{"compound": "Ir2SbAsSe2", "space_group": "P2_1", "method": "N12", "V/N [Å^3/atom]": 18.4}
{"compound": "InBiO2", "space_group": "C2/m", "method": "HSE06", "V/N [Å^3/atom]": 16.7}
{"compound": "PtGeS2Se", "space_group": "C2/m", "method": "r2SCAN+rVV10", "directionally averaged hole effective mass (harmonic mean) [m0]": 0.874, "polycrystalline shear modulus in the Voigt-Reuss-Hill approximation [GPa]": 15.08, "Young's modulus E in the Hill approximation [GPa]": 38.71, "Voigt-Reuss-Hill Poisson ratio ν_VRH": 0.284}
{"compound": "V4C2SSe", "space_group": "P-6m2", "method": "r²SCAN", "V/N [Å^3/atom]": 11.7}
{"compound": "Hf2PTe2", "space_group": "C2/m", "method": "PBEsol", "DOS within ~0.4 eV of EF [states/eV per atom]": 0.327}
{"compound": "RbSbO2", "space_group": "C2/c", "method": "HSE06", "theoretical band gap [eV]": 3.22}
{"compound": "CaMnF6", "space_group": "R-3m", "method": "PET-OMat-S (machine-learned potential)", "lowest ω_opt(Γ) (< 0 if imaginary) [1/cm]": -68.06}
{"compound": "D03 Fe3Al", "system": "+2% isotropic strain within the (001) plane", "lab value": "unstrained Fe3Al (D03, Fm-3m): ordered moment = 1.46 μB (for Fe, 298 K, A site, neutron diffraction)", "method": "SCAN", "DOS within ~0.2 eV of EF [states/eV per atom]": 0.585, "avg. Fermi velocity vF [10⁵ m/s]": 4.078, "spin polarization near the Fermi level [%]": -38.41, "maximum local spin moment [Bohr magnetons]": 2.506, "energy difference ΔE with respect to the unstrained lattice [meV per atom]": -14.63, "average in-plane normal stress (+ tensile, − compressive) [GPa]": -3.149}
{"compound": "ZrO2", "space_group": "P42/nmc", "system": "at 20 GPa", "lab value": "ZrO2 (tetragonal, P42/nmc) at ambient pressure: band gap = 5.8 eV", "method": "SCAN+rVV10", "theoretical band gap [eV]": 4.51}
{"compound": "RhSc2AlS6", "space_group": "R-3", "method": "r²SCAN", "E_form [eV atom⁻¹]": -1.47}
{"compound": "Pt6CuSb", "space_group": "Fm-3m", "method": "PBEsol", "DOS within ~0.2 eV of EF [states/eV per atom]": 0.729, "polycrystalline shear modulus in the Voigt-Reuss-Hill approximation [GPa]": 63.76, "Young's modulus E in the Hill approximation [GPa]": 175.7, "elastic tensor component C11 [GPa]": 302.2, "elastic tensor component C12 [GPa]": 207.5, "elastic tensor component C44 [GPa]": 77.79}
{"compound": "In3GaSe4", "space_group": "R3m", "system": "under biaxial strain of +3% in the (0001) plane, other dimensions fixed", "method": "rVV10", "energy difference ΔE with respect to the unstrained lattice [meV per atom]": 13.15, "average in-plane normal stress (+ tensile, − compressive) [GPa]": 2.238}
{"compound": "ZrNbRuC", "space_group": "P6_3mc", "method": "r2SCAN+SOC", "V/N [Å^3/atom]": 14.6}
{"compound": "Ba4MgSn", "space_group": "P4/mmm", "method": "r²SCAN", "remark": "without LO-TO splitting", "ω_max(Γ) [1/cm]": 161}
{"compound": "K2Ti2F4BrCl3", "space_group": "I4mm", "method": "PBEsol", "bulk modulus B [GPa]": 50}
{"compound": "AgSnF6", "space_group": "P-1", "method": "PBEsol", "remark": "without LO-TO splitting", "ω_max(Γ) [1/cm]": 580}
{"compound": "SrC2-II", "lab value": "volume = 19.25 Å³/atom (diffraction)", "method": "r²SCAN", "V/N [Å^3/atom]": 19.3}
{"compound": "Ta3Nb2CN4", "space_group": "P3m1", "method": "SevenNet-l3i5 (machine-learned potential)", "remark": "without LO-TO splitting", "ω_max(Γ) [1/cm]": 673}
{"compound": "Na3RbAg2Bi2", "space_group": "Pm", "method": "LC-ωPBE", "V/N [Å^3/atom]": 30.3}
{"compound": "BaPt2Sn2", "space_group": "I4/mmm", "method": "r²SCAN", "lowest ω_opt(Γ) (< 0 if imaginary) [1/cm]": -50.28}
{"compound": "CdI2-type SnSe2", "lab value": "thermal conductivity = 0.9 W/(m K) (single crystal, along c, 300 K, laser flash)", "method": "rVV10", "remark": "doubtful", "κL,c(300 K) [W/m-K]": 1.183}
{"compound": "L12 PtAu3", "method": "HSE12s", "theoretical band gap [eV]": 0.00}
{"compound": "Ca2FeO3", "space_group": "Immm", "system": "on the lattice of Sr2FeO3", "method": "HSE06", "maximum local spin moment [Bohr magnetons]": 3.551}
{"compound": "ScHfCu4", "space_group": "P4/mmm", "system": "lattice parameters set to ScHfAu4 values", "method": "PBEsol", "remark": "doubtful", "c-axis Drude plasma frequency [eV]": 2.200, "product of resistivity and electron mean free path along the c direction [10⁻¹⁶ Ω m²]": 56.70}
{"compound": "K3ZnF6", "space_group": "P-1", "system": "+1.5% isotropic strain within the (001) plane", "method": "r²SCAN", "V/N [Å^3/atom]": 16.4}
{"compound": "Sc4Te7Se", "space_group": "P1", "method": "HSE06", "V/N [Å^3/atom]": 30.1}
{"compound": "PtZn2", "space_group": "P-3m1", "method": "AM05", "DOS within ~0.2 eV of EF [states/eV per atom]": 0.411, "avg. Fermi velocity vF [10⁵ m/s]": 7.994}
{"compound": "W2Mo2SSe7", "space_group": "P3m1", "method": "PBEsol+DMFT", "maximum long-time d-shell magnetic moment in the paramagnetic phase [Bohr magnetons]": 0.044, "max. instantaneous d moment [Bohr magnetons]": 1.753}
{"compound": "CaLaAuZn", "space_group": "F-43m", "method": "AM05", "E_form [eV atom⁻¹]": -0.45}
{"compound": "C", "space_group": "Fd-3m", "system": "+1.2% uniaxial strain along [111]", "method": "PBEsol", "energy difference ΔE with respect to the unstrained lattice [meV per atom]": 2.866, "uniaxial stress (+ tensile, − compressive) [GPa]": 13.99}
{"compound": "Pb2Hg4Se3S3", "space_group": "P1", "method": "PBEsol", "remark": "doubtful: it relaxed to a cell whose proportions differ from the given one's by over 8%", "transverse sound velocity vt of the polycrystalline aggregate [km s⁻¹]": 1.014, "Debye characteristic temperature from elastic data [K]": 111.0}
{"compound": "PtAg4Sn", "space_group": "C2/m", "method": "PBEsol", "E_form [eV atom⁻¹]": -0.07}